Ag3In [P-6m2] by PET-OMAD-S (machine-learned potential) -> cell volume per atom 18 Å^3/atom [observed: Ag3In (Pm-3m): volume = 17.79 Å³/atom (diffraction)]
GaScInN3 [P2/m] by r²SCAN -> cell volume per atom 11 Å^3/atom
rock-salt rubidium hydride [Fm3̄m] by r²SCAN -> cell volume per atom 27 Å^3/atom [observed: volume = 27.35 Å³/atom (298 K, diffraction)]
BaPb₂SrO₄ [P4/mmm] by r²SCAN -> cell volume per atom 18 Å^3/atom
Ca₃Zn₃S₄Te₂ [P3m1] by GGA-PBEsol -> cell volume per atom 27 Å^3/atom
LiCl [P63mc] by OFR2 -> cell volume per atom 20 Å^3/atom [observed: LiCl (Fm-3m): volume = 17.00 Å³/atom (diffraction)]
ScHfZr2 [Cmmm] by optB86b-vdW -> cell volume per atom 22 Å^3/atom
CuSn₂ [Fm3̄m] by PET-OMat-S (machine-learned potential) -> cell volume per atom 23 Å^3/atom